DFT results

1. NiS (space group R-3m, no. 166), Cu replacing Ni, 1 in every 14 substituted: PET-OMat-S (machine-learned potential) ΔE_sub 0.09 eV
2. CoNiSi4 (001) (space group C2/m, no. 12), film 12.9 angstroms in thickness: GGA-PBEsol near-Fermi-level density of states (DOS, window half-width ≈ 0.2 eV) 0.364 states/eV per atom
3. RuNiGe2 (001) (space group P21, no. 4), film 14.2 angstroms in thickness: PET-OMat-S (machine-learned potential) surface energy γ 1.65 J m-2
4. SnGe2N4 (space group P21/m, no. 11): GGA-PBEsol Voigt–Reuss–Hill shear modulus 54.48 GPa, polycrystalline Young's modulus (Hill) 146.8 GPa, frequency of the highest optical mode at Γ in the computed cell 881.4 cm-1, E_mix (ref. Sn3N4 and Ge3N4, both P63/m) 34.87 meV per atom
5. SnTe2 (001) (space group Pa-3, no. 205), film 7.5 angstroms in thickness: LDA VBM depth below vacuum 4.59 eV
6. CdZn2S3 (space group P3m1, no. 156), neutral missing Zn atom (site 2 of 4), 36-atom host supercell, chemical potentials taken from the elemental phases: GGA-PBE defect formation energy 4.15 eV
7. Zn2SeTe (space group R3m), (11-20) surface, 6.3 Å film: LDA VBM depth below vacuum 5.47 eV
8. dhcp Co, Fe on a lattice site (site 2 of 2), 6.25% Fe-doped: GGA-PBE near-Fermi-level density of states (DOS, window half-width ≈ 0.4 eV) 1.034 states/eV per atom, spin polarization near the Fermi level -59.23 %, total spin moment per cell 26.55 μB, highest spin magnetic moment among all atomic sites 2.558 μB
9. Ni3TeP3Cl3 (space group R3, no. 146), ultrathin sheet, 2 ML: LDA near-Fermi-level density of states (DOS, window half-width ≈ 0.2 eV) 0.610 states/eV per atom
10. NbWS3Se (space group P3m1, no. 156), As replacing S (site 3 of 3), 8.33% As-doped: PBE+D3(BJ) lattice parameter a 3.270 angstrom, c-axis lattice parameter 12.01 angstrom, mean dopant–neighbour distance over the 3 closest atoms 2.546 angstrom, ΔV/V (per-atom volumes) -0.034 %
11. 2H-InAs (11-20), film 4.3 angstroms in thickness: HSEsol computed smallest direct gap 2.432 eV; vs lab value: InAs (wurtzite, P63mc): band gap 0.44 eV (nanostructure, 300 K, polarized photocurrent spectroscopy)
12. Al3PAs2 (space group Imm2): PET-OMat-S (machine-learned potential) volume per atom 22.6 Å3/atom